Computed values

DFT-PBEsol predicts that Rh3Sn (I4/mmm, tetragonal) (-3% (100) biaxial strain) has an electronic density of states near the Fermi level (within about 0.2 eV) of 1.309 states/eV per atom, a mean Fermi speed of 2.034 10⁵ m/s, a strain energy per atom of 29.63 meV atom⁻¹ and an average in-plane stress (tensile positive) of -11.21 GPa.
rev-vdW-DF2 gives RhCuTe4 (P2/m, monoclinic) (uniaxial strain ∥ [100]: -0.8%) an electronic density of states near the Fermi level (within about 0.2 eV) of 0.316 states/eV per atom.
WC gives YGe3 (Cmcm, orthorhombic) (uniaxial strain ∥ [010]: +2%) an electronic density of states near the Fermi level (within about 0.2 eV) of 0.305 states/eV per atom.
LAK gives CoZn (Pm-3m, cubic) an electronic density of states near the Fermi level (within about 0.2 eV) of 1.518 states/eV per atom, a mean Fermi speed of 2.732 10⁵ m/s and a spin polarisation in the vicinity of the Fermi level of -81.35 %.
DFT-PBEsol predicts that LaAu2Zn3 (P6/mmm) (on the lattice of LaRh2Zn3) has an electronic density of states near the Fermi level (within about 0.2 eV) of 0.528 states/eV per atom, a directionally averaged bare plasma frequency of 5.721 eV, an in-plane Drude plasma frequency of 5.103 eV, a c-axis Drude plasma frequency of 6.790 eV, a ⟨ρλ⟩ (orientational average) of 10.54 10⁻¹⁶ Ω m² and a resistivity–mean free path product in the basal plane of 12.40 10⁻¹⁶ Ω m².
In the lab, V2O3 (R-3c) shows an ordered moment of 1.2 μB (for V). r2SCAN+rVV10 predicts that corundum-type V2O3 has an electronic density of states near the Fermi level (within about 0.2 eV) of 0.516 states/eV per atom, a spin polarisation in the vicinity of the Fermi level of 100 % and a largest local spin magnetic moment μ_spin of 1.657 Bohr magnetons.
DFT (r2SCAN) predicts that Ta2NbW5 (Pmm2, orthorhombic) has an electronic density of states near the Fermi level (within about 0.2 eV) of 0.769 states/eV per atom.
DFT (LDA) gives AuAg (P-6m2, hexagonal) an electronic density of states near the Fermi level (within about 0.2 eV) of 0.290 states/eV per atom and a mean Fermi speed of 12.51 10⁵ m/s.
vdW-DF-cx gives PtCo2Pd (P4mm, tetragonal) an electronic density of states near the Fermi level (within about 0.2 eV) of 0.993 states/eV per atom, a mean Fermi speed of 3.661 10⁵ m/s, a spin polarisation in the vicinity of the Fermi level of -53.51 % and a largest local spin magnetic moment μ_spin of 1.792 Bohr magnetons.
WC gives Pd2Ag2Zn (I4/mmm) an electronic density of states near the Fermi level (within about 0.2 eV) of 0.247 states/eV per atom.
rVV10 predicts that Ti3Se2S4 (C2/m, monoclinic) (P = 4 GPa) has an electronic density of states near the Fermi level (within about 0.2 eV) of 0.247 states/eV per atom.
OFR2 gives SrAlO3 (Pm-3m, cubic) (+4.5% [110]/[001] shear strain) an electronic density of states near the Fermi level (within about 0.2 eV) of 0.718 states/eV per atom, a strain energy per atom of 5.084 meV atom⁻¹ and a stress in shear of 3.479 GPa.
Measurements on W (Im-3m) find a plasma energy of 6.4 eV. Measurements on W (Im-3m) find a product of resistivity and mean free path of 10.1 10⁻¹⁶ Ω m² (film, by Fuchs' model, Fuchs-Sondheimer fit of resistivity against thickness). DFT (r2SCAN) predicts that W has an electronic density of states near the Fermi level (within about 0.2 eV) of 0.397 states/eV per atom, a mean Fermi speed of 8.509 10⁵ m/s, a directionally averaged bare plasma frequency of 7.520 eV and a ⟨ρλ⟩ (orientational average) of 8.885 10⁻¹⁶ Ω m².
hybrid DFT (HSE06) predicts that MgHfPd2 (Fm-3m) (+3% biaxial strain in the (111) plane, other dimensions held) has an electronic density of states near the Fermi level (within about 0.2 eV) of 0.473 states/eV per atom, a mean Fermi speed of 7.486 10⁵ m/s, a strain energy per atom of 26.10 meV atom⁻¹ and an average in-plane stress (tensile positive) of 7.589 GPa.
hybrid DFT (HSE06) gives Gd3AlC (Pm-3m, cubic) an electronic density of states near the Fermi level (within about 0.2 eV) of 0.287 states/eV per atom, a spin polarisation in the vicinity of the Fermi level of -30.20 % and a largest local spin magnetic moment μ_spin of 7.026 Bohr magnetons.
hybrid DFT (HSE06) gives Mg7Ga (P-6m2, hexagonal) an electronic density of states near the Fermi level (within about 0.2 eV) of 0.321 states/eV per atom.
DFT-PBEsol predicts that Pd5GeSi4 (P4/mmm, tetragonal) (remark: doubtful) has an electronic density of states near the Fermi level (within about 0.2 eV) of 0.351 states/eV per atom.
HSE12s gives SrIr2As2 (I4/mmm, tetragonal) an electronic density of states near the Fermi level (within about 0.2 eV) of 0.337 states/eV per atom.
rev-vdW-DF2 predicts that SnZrS2Te2 (Cm, monoclinic) has an electronic density of states near the Fermi level (within about 0.2 eV) of 0.318 states/eV per atom.
DFT-PBEsol predicts that PdAg3Zn4 (P4/mmm) has an electronic density of states near the Fermi level (within about 0.2 eV) of 0.285 states/eV per atom, an elastic modulus C11 of 128.0 GPa, an elastic modulus C12 of 120.0 GPa, an elastic modulus C13 of 123.8 GPa, an elastic modulus C33 of 123.4 GPa and an elastic modulus C44 of 74.98 GPa.
TM gives Zr2VZn (P4/mmm) an electronic density of states near the Fermi level (within about 0.2 eV) of 1.423 states/eV per atom and a mean Fermi speed of 2.620 10⁵ m/s.
hybrid DFT (HSE06) gives AlVGe (P4/nmm, tetragonal) an electronic density of states near the Fermi level (within about 0.2 eV) of 0.202 states/eV per atom.
DFT-PBEsol predicts that Sn4HgSeTe4 (R3m, rhombohedral) has an electronic density of states near the Fermi level (within about 0.2 eV) of 0.246 states/eV per atom.
DFT (r2SCAN) gives Ta2NbMoP4 (Pmm2, orthorhombic) an electronic density of states near the Fermi level (within about 0.2 eV) of 0.346 states/eV per atom.